| crystal | symmetry | system | method | remark | result | measured |
|---|---|---|---|---|---|---|
| Ba₃FeSn₂O₉ | P3̄m1 | - | optPBE-vdW | - | cell volume per atom 14.0 Å³ per atom | - |
| NbWMoSe₆ | Cm | at a pressure of 1 GPa | GFN1-xTB (tight binding) | - | N(E) within ~0.2 eV of E_F 0.679 states/eV per atom | - |
| Ni2AuTe6 | P-31m | - | PET-OMat-S (machine-learned potential) | without LO-TO splitting | ω_max(Γ) 205 cm^-1 | - |
| SmScSi | I4/mmm | - | PBEsol | - | a-axis lattice constant 4.241 angstrom; c lattice constant 15.68 angstrom; volumetric mass density 5.263 g cm⁻³; mean NN distance 2.938 angstrom; shortest Sm–neighbor distance in the first coordination shell 3.128 angstrom; distance from samarium to the furthest atom in its first coordination sphere 3.762 angstrom | a = 4.255, c = 15.56 Å (diffraction) |
| TiMoCN | R3m | - | HSE06 | - | N(E) within ~0.2 eV of E_F 0.282 states/eV per atom; average Fermi velocity 6.987 10⁵ m/s | - |
| LaYO₃ | R3̄ | at a pressure of 6 GPa | WC | - | cell volume per atom 15.0 Å³ per atom | - |
| CdSiP₂ chalcopyrite | - | ε_[110] = -2.4%, uniaxial | GLLB-SC | - | computed band-gap energy 2.46 eV | unstrained CdSiP2 (chalcopyrite, I-42d): band gap = 2.21 eV |
| BaAu₄Bi₄ | I4/m | - | r2SCAN | - | cell volume per atom 28.7 Å³ per atom | - |
| ordered PbS₀.₂Te₀.₈ | Imm2 | - | MACE-MPA-0 (machine-learned potential) | without LO-TO splitting | ω_max(Γ) 194 cm^-1 | - |
| Hf4GaO8 | F-43m | - | r2SCAN+SOC | - | cell volume per atom 15.0 Å³ per atom | - |
| Co₂AsO₆ | P3̄1m | - | PBEsol | - | N(E) within ~0.2 eV of E_F 0.602 states/eV per atom; spin polarization ratio near the Fermi energy -58.61 %; highest spin moment of any atom 0.348 μ_B | - |
| NiAs-type NbS | - | ε_[112̄0] = -1.5%, uniaxial | optB88-vdW | - | computed band-gap energy 0.00 eV | - |
| ordered Ta₀.₅Nb₀.₅Pd₂ | Cmmm | - | MACE-MPA-0 (machine-learned potential) | - | Voigt–Reuss–Hill shear modulus 52.80 GPa; Hill-averaged Young's modulus 146.0 GPa; VRH Poisson's ratio 0.383; longitudinal wave velocity of the polycrystalline aggregate 4.840 km/s; transverse elastic wave velocity in the polycrystal 2.109 km/s; Θ_D (elastic) 279.6 K | - |
| Cs2Li4Ac2BiSb3 | Cm | - | SOGGA | - | cell volume per atom 32.7 Å³ per atom | - |
| LaAsO₃ | R3m | - | HSE06 | - | computed lowest direct band-gap energy E_dir 5.503 eV; Voigt–Reuss–Hill shear modulus 13.44 GPa; Hill-averaged Young's modulus 37.35 GPa; elastic stiffness constant C11 124.1 GPa; elastic stiffness constant C12 90.58 GPa; elastic stiffness constant C13 45.16 GPa | - |
| Cu₄AgAl₅ | P4/mmm | - | PET-OMAD-S (machine-learned potential) | - | cell volume per atom 13.6 Å³ per atom | - |
| In4Ga2AlP7 | R3m | -0.5% uniaxial strain along [1-100] | r2SCAN | - | cell volume per atom 23.3 Å³ per atom | - |
| Ta₃CoNi₂Si₃ | P3m1 | - | LDA | doubtful: the average over energy may be far from the value at the Fermi level itself, and can even change the other way | N(E) within ~0.2 eV of E_F 0.513 states/eV per atom | - |
| MnCu₄Al₅ | P4/mmm | at the lattice parameters of MnCu₄Zn₅ | MS-PBEl | doubtful | spin polarization ratio near the Fermi energy -15.88 % | - |
| Ag₃TlZrS₄ | P4̄3m | biaxial ε_∥ = -0.5%, (001) plane | HSE06 | - | cell volume per atom 27.8 Å³ per atom | - |
| Ni₃AgSb₂Bi | Cm | uniaxial [001] strain of +1.5%, laterally clamped | r2SCAN | - | N(E) within ~0.2 eV of E_F 0.426 states/eV per atom; energy difference ΔE with respect to the unstrained lattice 1.953 meV atom⁻¹; uniaxial stress (+ tensile, − compressive) 2.312 GPa | - |
| Ba3Au2Zn2P4 | P-3m1 | -3% biaxial strain in the (0001) plane, other dimensions held | HSE06 | - | computed band-gap energy 0.00 eV | - |
| Y₂RuCo₃ | R3̄m | - | N12 | - | total magnetic moment per atom 0.29 μB per atom | - |
| In4SnS4 | Pa-3 | on the lattice of In4SnSe4 | BEEF-vdW | - | effective mass of electrons 0.14 mₑ | - |
| MnCrAl₆ | P4/mmm | - | MACE-MPA-0 (machine-learned potential) | - | heat of formation -0.18 eV per atom | - |
| Mn₃SiTe₄ | I4̄2m | - | PET-OMat-S (machine-learned potential) | not the ground state | heat of formation 0.05 eV per atom | - |
| MnFe₄Pt₃Pd₄ | Pmmm | applied [100]–[010] shear of +4.5% | PBEsol | not the ground state | mean NN distance 2.619 angstrom; shortest Pd–neighbor distance in the first coordination shell 2.612 angstrom; distance from palladium to the furthest atom in its first coordination sphere 2.768 angstrom | - |
| Ba₃LiMg₄ | P4/mmm | - | PBEsol | - | N(E) within ~0.2 eV of E_F 0.888 states/eV per atom | - |
| Ag3P11 | Cm | +1% biaxial strain in the (100) plane | r2SCAN | doubtful: the result may have an error that comes from the set-up or the analysis | distance from phosphorus to the furthest atom in its first coordination sphere 2.579 angstrom | - |
| Fe₃Pt₂Pd₃ | P4̄m2 | (001)-plane biaxial strain: +4.5%, cell clamped out of plane | PBEsol | - | mean NN distance 2.723 angstrom; shortest Pd–neighbor distance in the first coordination shell 2.713 angstrom; distance from palladium to the furthest atom in its first coordination sphere 2.803 angstrom | - |
| Sc4Ag2NiAl | R-3m | - | HSEsol+SOC | - | N(E) within ~0.2 eV of E_F 0.592 states/eV per atom | - |
| Hf₄CO | Pmmm | - | PBEsol | - | heat of formation -1.24 eV per atom | - |